{"formula": "tetragonal Ga3Co4Fe", "sg": "P4/mmm", "xc": "GGA-PBEsol", "cell length a [angstrom]": 2.839, "lattice parameter c [angstrom]": 11.29, "mass density [g cm⁻³]": 9.140, "⟨d_NN⟩ [angstrom]": 2.446}
{"formula": "orthorhombic CoVSi", "sg": "Pnma", "case": "(010) in-plane biaxial strain of +2%", "xc": "r²SCAN", "cell length a [angstrom]": 6.050, "b [angstrom]": 3.440, "lattice parameter c [angstrom]": 6.907, "mass density [g cm⁻³]": 6.375, "⟨d_NN⟩ [angstrom]": 2.320, "smallest first-neighbour distance of silicon [angstrom]": 2.226, "experiment": "CoVSi (Pnma): a = 5.954, b = 3.596, c = 6.856 Å (293 K, diffraction, on the paper's own axes)"}